## Mn3Co2PtIr2 (space group Fmm2), in the Mn3Co2PtNi2 lattice
PBEsol results
near-Fermi-level density of states (DOS, window half-width ≈ 0.4 eV): 1.080 states/eV per atom
maximum spin magnetic moment on a single atom: 2.023 μ_B

## C6H10Br2N2Pt (space group P21/c), pressure: 4 GPa
PET-MAD-S 1.6+D3(BJ) (machine-learned potential) results
atomic volume: 9.5 Å³/atom
experimental value: C6H10Br2N2Pt (P21/c) at ambient pressure: volume 12.18 Å³/atom (190 K, diffraction)

## Sn4PbCdSe6 (space group C2/m)
PBEsol results
formation energy from the elements: -0.46 eV/atom

## Mn3SeO8 (space group P2)
PBEsol results
remark: not the ground state
net magnetic moment μ: 0.75 μB/atom

## HgZnSeTe (space group R3m)
PBEsol results
lowest zone-center optical phonon frequency (negative if imaginary): 30.45 1/cm

## BaCaPb (space group Pnma), pressure: 3 GPa
HSE06 results
theoretical smallest valence-to-conduction band gap at the same k-point: 0.638 eV

## Hf2TaMoS8 (space group P3m1)
rVV10 results
single-crystal elastic constant C33: 50.53 GPa
single-crystal elastic constant C44: 13.75 GPa
isotropic Poisson ratio (VRH): 0.229

## CdIn4Se7 (space group C2/c)
r2SCAN results
density: 5.032 g cm⁻³
average distance from each atom to its closest neighbor: 2.589 angstrom
a: 17.27 angstrom
b-axis length: 11.78 angstrom
c: 7.463 angstrom
cell angle beta (conventional cell): 102.2 degrees

## pyrite-type RuS2 (space group Pa-3)
PET-MAD-S 1.6 (machine-learned potential) results
remark: doubtful: it includes the strain energy of another functional's geometry
formation energy from the elements: -0.72 eV/atom
experimental value: formation enthalpy -47 kcal/mol (298 K)

## CsTaCl6 (space group C2/m)
PBEsol results
formation energy from the elements: -1.61 eV/atom
experimental value: CsTaCl6 (phase not stated): formation enthalpy -1410 kJ/mol, or -1.8267 eV/atom (single crystal, 298 K)

## Sc3Rh2Pt (space group P4/mmm), -3% biaxial strain parallel to (001), zero out-of-plane strain
LDA results
remark: doubtful: the k-mesh, or the interpolation on it, may be too coarse
near-Fermi-level density of states (DOS, window half-width ≈ 0.2 eV): 0.440 states/eV per atom
strain energy: 36.49 meV/atom
average of the two in-plane principal stresses (tension taken as positive): -12.46 GPa

## Ag3RhCo6 (space group P3m1)
HSEsol results
net magnetic moment μ: 1.27 μB/atom